First-principles data

crystal, symmetry, case, functional, remark, result, measured
Mg2SeI2, -, "Sb substituting for Se in a sheet, 1 in 7", HSE06 hybrid DFT, -, computed largest eigenvalue gap in the neighborhood of the Fermi level 1.512 eV; computed ε(lowest unoccupied) − ε(highest occupied) 1.387 eV; total spin magnetic moment of the cell 1 μB; highest spin moment of any atom 0.455 μB, -
GeAs₂Te₄, R3̄m, "C_As center, substitution level 1/8", HSE06 hybrid DFT, -, computed largest eigenvalue gap in the neighborhood of the Fermi level 0.272 eV; computed ε(lowest unoccupied) − ε(highest occupied) 0.000 eV, -
NaC₂O₂, P2₁/c, -, revPBE0, -, computed largest eigenvalue gap in the neighborhood of the Fermi level 4.866 eV; computed ε(lowest unoccupied) − ε(highest occupied) 4.866 eV, -
ordered SnS₀.₅Se₀.₅, R3m, "V_Se⁰ center, 28-atom simulation cell", HSE06 hybrid DFT, -, computed largest eigenvalue gap in the neighborhood of the Fermi level 0.520 eV; computed ε(lowest unoccupied) − ε(highest occupied) 0.520 eV, -
BaSe3, P21212, "P substituting for Se (site 2 of 3), 1 in 24", MS-PBEl, -, computed largest eigenvalue gap in the neighborhood of the Fermi level 0.674 eV; computed ε(lowest unoccupied) − ε(highest occupied) 0.000 eV, "undoped BaSe3 (P-421m): band gap = 1.6 eV (powder, optical absorption edge)"
fergusonite lanthanum orthoniobate, C2/c, -, r2SCAN+D3(BJ), -, computed largest eigenvalue gap in the neighborhood of the Fermi level 4.256 eV; computed ε(lowest unoccupied) − ε(highest occupied) 4.256 eV, "band gap = 4.35 eV (monoclinic fergusonite, powder, UV-vis diffuse reflectance)"
Rb₂K₂HgP₂, R3̄m, "As_P center, substitution level 1/8", HSE06 hybrid DFT, -, computed largest eigenvalue gap in the neighborhood of the Fermi level 1.471 eV; computed ε(lowest unoccupied) − ε(highest occupied) 1.471 eV, -
wurtz-kesterite Li₂ZnSnS₄, -, "Au_Zn center, 12.5% Au-doped", B1WC, -, computed largest eigenvalue gap in the neighborhood of the Fermi level 1.786 eV; computed ε(lowest unoccupied) − ε(highest occupied) 1.181 eV; total spin magnetic moment of the cell 1 μB; highest spin moment of any atom 0.284 μB, "undoped Li2ZnSnS4 (Pc): band gap = 2.87 eV (powder, diffuse reflectance)"
In3Al2AsSb4, C2, -, HSE06 hybrid DFT, -, computed largest eigenvalue gap in the neighborhood of the Fermi level 0.778 eV; computed ε(lowest unoccupied) − ε(highest occupied) 0.778 eV, -
MgCdSTe, I212121, "P substituting for S, 1 in 8", GGA-PBEsol, -, computed largest eigenvalue gap in the neighborhood of the Fermi level 1.097 eV; computed ε(lowest unoccupied) − ε(highest occupied) 0.000 eV, -
Cs₅Nb₂S₄Cl₉, Immm, "Ti_Nb center, substitution level 1/4", GGA-PBEsol, doubtful, computed largest eigenvalue gap in the neighborhood of the Fermi level 1.008 eV, -
Fr₄ZnP₂, R3̄m, "Si_P center, substitution level 1/8", HSE06 hybrid DFT, doubtful: the cell isn't fully relaxed, computed largest eigenvalue gap in the neighborhood of the Fermi level 0.569 eV; computed ε(lowest unoccupied) − ε(highest occupied) 0.569 eV; total spin magnetic moment of the cell 1 μB; highest spin moment of any atom 0.185 μB, -
HfS₂Br₂, -, "Te_S center (site 2 of 2) in a sheet, substitution level 1/12", HSE06 hybrid DFT, -, computed largest eigenvalue gap in the neighborhood of the Fermi level 2.463 eV; computed ε(lowest unoccupied) − ε(highest occupied) 2.463 eV, -
Cd₂HgZnTe₄, Amm2, -, HSE06 hybrid DFT, -, computed largest eigenvalue gap in the neighborhood of the Fermi level 1.105 eV; computed ε(lowest unoccupied) − ε(highest occupied) 1.105 eV, -
zirconium(IV) fluoride (ZrF₄), -, "V_F⁰ center in a sheet, 40-atom simulation cell", HSEsol, -, computed largest eigenvalue gap in the neighborhood of the Fermi level 7.524 eV; total spin magnetic moment of the cell 1 μB; highest spin moment of any atom 0.144 μB, -
Ga4AlP3Sb2, Cm, "neutral Ga interstitial, 30-atom cell", HSE06 hybrid DFT, -, computed largest eigenvalue gap in the neighborhood of the Fermi level 1.295 eV; computed ε(lowest unoccupied) − ε(highest occupied) 0.000 eV, -
Zn₃Mo₂O₉, P2₁/m, "H_O center (site 7 of 7), substitution level 1/18", r2SCAN+rVV10, doubtful, computed largest eigenvalue gap in the neighborhood of the Fermi level 1.971 eV, -
K₂CdSn, Cmcm, "Snᵢ⁰ center, 32-atom simulation cell", HSE12s, doubtful, computed largest eigenvalue gap in the neighborhood of the Fermi level 0.213 eV; computed ε(lowest unoccupied) − ε(highest occupied) 0.213 eV, -
Cs₄Au₂AsSb, Amm2, "Au_Sb⁰ center, 32-atom simulation cell", HSE06 hybrid DFT, -, computed largest eigenvalue gap in the neighborhood of the Fermi level 0.910 eV; computed ε(lowest unoccupied) − ε(highest occupied) 0.910 eV, -
AgTaCl₆, R3̄, "V_Ag⁰ center, 32-atom simulation cell", HSE06 hybrid DFT, -, computed largest eigenvalue gap in the neighborhood of the Fermi level 2.912 eV; computed ε(lowest unoccupied) − ε(highest occupied) 0.000 eV; total spin magnetic moment of the cell 1 μB; highest spin moment of any atom 0.126 μB, -
Y₂Sc₃In₂N₇, R3m, -, r2SCAN+D3(BJ), -, computed largest eigenvalue gap in the neighborhood of the Fermi level 1.057 eV; computed ε(lowest unoccupied) − ε(highest occupied) 1.057 eV, -
MgCd3Te4, Amm2, -, r2SCAN meta-GGA, -, computed largest eigenvalue gap in the neighborhood of the Fermi level 1.521 eV; computed ε(lowest unoccupied) − ε(highest occupied) 1.521 eV, -
ordered TiCl₁.₅I₁.₅, P6̄2m, "Te_I center, substitution level 1/9", r2SCAN+D3(BJ)-ATM, -, computed largest eigenvalue gap in the neighborhood of the Fermi level 0.425 eV; computed ε(lowest unoccupied) − ε(highest occupied) 0.000 eV, -
Cu2HgSiSe2Te2, C2, "S substituting for Te, 1 in 8", HSE06 hybrid DFT, -, computed largest eigenvalue gap in the neighborhood of the Fermi level 0.872 eV; computed ε(lowest unoccupied) − ε(highest occupied) 0.872 eV, -